Calculated properties

Task: estimate the HSE06 result for BaZrN2 (P4/nmm) (-1.5% uniaxial strain along [001]).
Answer: calculated bandgap energy 2.07 eV
Measurements on unstrained BaZrN2 (P4/nmm) find a band gap of 1.97 eV (polycrystal, optical absorption edge).

Q: What does LDA give for Ba2AsBr (R-3m)?
A: The m_e* is 0.46 m0.

Task: estimate the PBEsol result for Ba3SiF2 (Immm).
Answer: mean density of states in a window of roughly ±0.2 eV centred on E_F 0.291 states/eV per atom

Q: What does PBEsol give for NaIn3P2Te2 (P-4m2) (remark: doubtful: the cell is unstable against strain in DFT)?
A: The elastic stiffness constant C11 is 73.96 GPa, the elastic stiffness constant C12 is 14.81 GPa, the elastic stiffness constant C13 is 29.39 GPa, the elastic stiffness constant C33 is 58.43 GPa and the elastic stiffness constant C44 is -7.43 GPa.

Task: estimate the LDA result for HgCd3S3Te (P3m1) (lattice parameters set to HgMg3S3Te values).
Answer: calculated bandgap energy 0.00 eV

Q: What does PBEsol give for In4Al3NP6 (R3m)?
A: The formation energy per atom is -0.26 eV per atom.

Task: estimate the LDA result for Sc4Au3Zn (P4/mmm).
Answer: mean density of states in a window of roughly ±0.2 eV centred on E_F 0.758 states/eV per atom

Task: estimate the PBEsol result for Co3AgCu4 (Pmm2).
Answer: ρ_calc 9.557 g/cm3, nearest-neighbor distance averaged over all atoms 2.444 Å, cell parameter a 2.553 Å, lattice parameter b 7.171 Å, lattice parameter c 5.115 Å and mean bond length between the Co site and its 12 nearest neighbours 2.528 Å

Q: What does PET-OMat-S (machine-learned potential) give for Pb2MnNSb (P4/mmm) (remark: not the ground state)?
A: The frequency of the lowest Γ-point optical mode (negative values denote imaginary frequencies) is -123.6 1/cm.

Task: estimate the HSE06 result for La2Pd4Ga3Si (P-4m2).
Answer: formation energy per atom -0.98 eV per atom

Q: What does PBEsol give for manganese silicon telluride (P-31c) (under 1.5 GPa pressure) (remark: not the ground state)?
A: The mean density of states in a window of roughly ±0.4 eV centred on E_F is 0.572 states/eV per atom, the spin polarization near the Fermi level is -9.74 % and the maximum atom-resolved spin moment is 3.754 μB.
As measured, Mn3Si2Te6 (P-31c) at ambient pressure has an ordered moment of 4.2 μB (single crystal, for Mn, 4 K, single-crystal neutron diffraction).

Q: What does PET-OMat-S (machine-learned potential) give for MnFeCo3Ni3 (P4mm) ((001) plane strained biaxially by +3.6%)?
A: The ΔE vs. the undeformed cell is 13.60 meV per atom and the average in-plane stress (tensile positive) is 4.872 GPa.

Q: What does r2SCAN+D4 give for Al5NAs2P2 (R3m)?
A: The calculated bandgap energy is 0.41 eV.

Task: estimate the OFR2 result for MnCuCoAl (F-43m).
Answer: mean density of states in a window of roughly ±0.2 eV centred on E_F 0.626 states/eV per atom, average band velocity magnitude at E_F 4.510 10⁵ m/s, spin polarization near the Fermi level -32.37 % and maximum atom-resolved spin moment 3.265 μB

Task: estimate the HSE12 result for La4WAs2Te (P2/m) (remark: doubtful: the run may have ended in a false, metastable or unconverged electronic or spin state).
Answer: mean density of states in a window of roughly ±0.2 eV centred on E_F 0.207 states/eV per atom

Task: estimate the mBEEF result for CaOF (C2/m) (+1.2% biaxial strain in the (001) plane).
Answer: m_e* 1.40 m0

Task: estimate the HSE06+D3 result for NaGaSe2 (Ibam) (lattice parameters set to AgGaSe2 values).
Answer: m_e* 0.39 m0

Q: What does PET-OMat-S (machine-learned potential) give for Ni3Ag2PtCu9 (Cm)?
A: The volume is 12.8 A^3/atom.

Q: What does MS-B86bl give for Hf3Zr6Ti3Fe2Se4 (P31m) (under 3 GPa pressure)?
A: The calculated bandgap energy is 0.00 eV.

Q: What does r2SCAN give for Li2SiSe2S (Cmc21)?
A: The volume is 21.7 A^3/atom.

Q: What does PBEsol+SOC give for ReFeRhGe (F-43m)?
A: The calculated bandgap energy is 0.00 eV.

Task: estimate the MACE-MPA-0 (machine-learned potential) result for Cs2NiTe2 (C2/m).
Answer: frequency of the lowest Γ-point optical mode (negative values denote imaginary frequencies) 30.41 1/cm

Q: What does WC give for Hf2CrZn (P4/mmm) (lattice parameters set to Ti2CrZn values)?
A: The mean density of states in a window of roughly ±0.2 eV centred on E_F is 0.884 states/eV per atom and the average band velocity magnitude at E_F is 3.437 10⁵ m/s.

Task: estimate the r2SCAN+SOC result for LiAgGeN2 (P-4m2).
Answer: mean density of states in a window of roughly ±0.2 eV centred on E_F 0.067 states/eV per atom

Task: estimate the HSEsol result for L12 Pt3Al ((111) plane strained biaxially by -2%).
Answer: mean density of states in a window of roughly ±0.2 eV centred on E_F 0.478 states/eV per atom and average band velocity magnitude at E_F 5.415 10⁵ m/s

Q: What does MS1 give for Rb3TaTe4 (I-43m) ((001) plane strained biaxially by +1.2%)?
A: The volume is 46.2 A^3/atom.

Task: estimate the HSE06+D3(BJ) result for Zr5S2Se4Te4 (P3m1) (remark: doubtful: it includes the strain energy of another functional's geometry).
Answer: formation energy per atom -1.38 eV per atom

Task: estimate the PBEsol result for YCr2AlO6 (R3).
Answer: total magnetic moment per atom 0.60 μB per atom

Task: estimate the PBEsol0 result for CaNb2Se6 (C2/m).
Answer: calculated lowest direct bandgap 1.871 eV

Task: estimate the HSE03 result for Ruddlesden-Popper distrontium titanate (I4/mmm).
Answer: calculated bandgap energy 3.18 eV
Experiment gives Sr2TiO4 (I4/mmm) a band gap of 3.5 eV (powder, UV-Vis against BaSO4).

Q: What does r2SCAN+D3(BJ) give for C4H12Cl2CuN20 (P4nc)?
A: The calculated bandgap energy is 1.40 eV.

Task: estimate the r2SCAN result for platinum(II) fluoride (P42/mnm) (lattice parameters set to NiF2 values) (remark: doubtful: a missing or small moment may come from starting with too little spin, or none).
Answer: nearest-neighbor distance averaged over all atoms 1.911 Å and mean bond length between the Pt site and its 6 nearest neighbours 2.008 Å